Calculations on Mg₄FeRh₅ in No. 123 with DFT-PBEsol (remark: without LO-TO splitting) yield a highest Γ-point phonon frequency of 326 cm-1.
With SCAN+rVV10, we obtain for CaPtAl4 in P21/m a density of states within about 0.4 eV of the Fermi energy of 0.304 states/eV per atom.
With DFT-HSE06, we obtain for Cr_W⁰ (site 2 of 3) in W₃CrCN₃ in No. 156 (periodic cell with 32 atoms) a density of states within about 0.4 eV of the Fermi energy of 0.428 states/eV per atom.
Calculations on Gaᵢ⁰ in Mg₂GaGe in No. 11 (periodic cell with 32 atoms) with r²SCAN+rVV10 yield a density of states within about 0.4 eV of the Fermi energy of 0.257 states/eV per atom.
Calculations on the (112̄0) facet of TiPo in No. 194 (5.6-Å-thick slab) with TM yield a vacuum work function of 3.89 eV.
Calculations on the (110) facet of Ni₃CuAl₂ in No. 123 (8.2-Å-thick slab) with DFT (LDA) yield a vacuum work function of 4.79 eV.
With DFT-r2SCAN, we obtain for the (010) surface of Ta2Se3 in P21/m (8.4 Å film) a vacuum work function of 4.54 eV.
With DFT-PBEsol, we obtain for Mg₄Pd₂Sn₅ in No. 10 a density of states within about 0.4 eV of the Fermi energy of 0.407 states/eV per atom.
With DFT-HSE06, we obtain for the (100) facet of CsCdInP₂ in No. 12 (20.5-Å-thick slab) an ionisation energy of 3.91 eV.
With PET-OMat-S (machine-learned potential), we obtain for the (0001) facet of Pd₃Te₂ in No. 155 (7.9-Å-thick slab) a γ_surf of 0.87 J m-2.
Calculations on a vanadium dopant on a Ta site in a sheet of tantalum carbosulfide (Ta₂CS₂) (site fraction 1/14) with PET-OMAD-S (machine-learned potential) yield a substitution energy E_sub of 0.59 eV.
Calculations on Cu3Ti-type Cu₃Sn with DFT-r2SCAN yield a cell volume per atom of 14.0 Å^3/atom. Experimentally, it has a volume of 14.05 Å³/atom (diffraction).
Calculations on Nb₂S₉ in No. 2 with rVV10 yield a K0 of 24 GPa.
Calculations on GdPd2SiGe in Cmcm with SevenNet-0 (machine-learned potential) yield an isotropic aggregate VS of 1.821 km s⁻¹ and a Debye temperature derived from elastic moduli of 233.0 K.
With MACE-MPA-0 (machine-learned potential), we obtain for Co2NiCu in I-4m2 a G_VRH of 93.38 GPa, a Young's modulus (Voigt–Reuss–Hill average) of 239.9 GPa, an elastic constant C11 of 265.4 GPa, an elastic constant C12 of 136.9 GPa, an elastic constant C13 of 151.1 GPa and an elastic constant C33 of 260.3 GPa.
With DFT-r2SCAN, we obtain for V_Nb⁰ (next to 9 Co, 3 Cu, 3 Nb and 1 Ti) in TiNb₃Co₇Cu in No. 8 (periodic cell with 36 atoms) a mean radial shift ⟨Δr⟩ of the defect's first neighbours (negative if inward) of -0.060 angstrom and a maximum displacement of a host atom from its unrelaxed position of 0.541 angstrom.
With r²SCAN+rVV10, we obtain for the (11-20) surface of PbSnO3 in R-3c (11.6 Å film) an ionisation energy of 5.90 eV.
With DFT-HSE06, we obtain for the (11-20) surface of BaNiF6 in R-3m (7.3 Å film) a CBM depth below vacuum of 6.31 eV.
Calculations on Biᵢ⁰ in PbBi₂S₄ in No. 166 (28-atom simulation cell, with respect to the elemental phases) with rVV10 yield a formation energy of 2.42 eV.
Calculations on Mg_Nb in 2H-niobium(IV) selenide (site fraction 1/8) with DFT-r2SCAN yield a density of states within about 0.4 eV of the Fermi energy of 0.572 states/eV per atom.
Calculations on the (100) facet of Hf₂Ti₄In₃ in No. 12 (13.8-Å-thick slab) with DFT-HSE06 yield a calculated electronic band gap of 0.00 eV.
Calculations on the (101̄0) facet of Ag₃ZnAl₆ in No. 164 (10.2-Å-thick slab) with vdW-DF2 yield a calculated electronic band gap of 0.00 eV.
With SevenNet-0 (machine-learned potential), we obtain for Pt₂SeSO₈ in No. 38 (remark: doubtful: it relaxed to a cell whose proportions differ from the given one's by over 8%) an energy of mixing ΔE_mix (reference states: PtSeO₄ and PtSO₄, both in space group Cmcm) of -1.688 meV atom⁻¹.
With DFT-PBEsol, we obtain for V_Ga⁰ in Sc₅Ga₂Te in No. 69 (32-atom simulation cell, with respect to the elemental phases) a formation energy of 2.35 eV.
Calculations on a neutral Ag vacancy (next to 2 Ag, 6 Hf and 3 Zn) in HfAgZn in P-62m (27-atom cell) with DFT-HSE06 yield a density of states within about 0.4 eV of the Fermi energy of 0.553 states/eV per atom.
Calculations on V_Sc⁰ in Sc₂CrSbO₈ in No. 65 (24-atom simulation cell, with respect to the elemental phases) with r²SCAN+rVV10 yield a formation energy of 14.04 eV.
Calculations on LiBa₂CuP₂ in No. 187 with HISS yield a calculated lowest direct band-gap energy E_dir of 1.510 eV and a directionally averaged hole effective mass (harmonic mean) of 0.248 m0.
Calculations on Hf_Y (site 2 of 2) in Y₃GeTe₂ in No. 12 (site fraction 1/18) with optPBE-vdW yield a density of states within about 0.4 eV of the Fermi energy of 0.366 states/eV per atom.
Calculations on a sheet of Si2Se with SG4 yield a CBM depth below vacuum of 4.53 eV.
Calculations on the (110) facet of Mg₃ZnIn₂ in No. 123 (8.9-Å-thick slab) with DFT-r2SCAN yield a γ_surf of 0.69 J m-2.
With r²SCAN+SOC, we obtain for K3WS4 in I-43m (remark: doubtful: it includes the strain energy of another functional's geometry) a formation energy of -1.14 eV atom⁻¹.
With DFT (LDA), we obtain for a (111) film of Cu2P (about 12 Å thick) a density of states within about 0.2 eV of the Fermi energy of 0.439 states/eV per atom.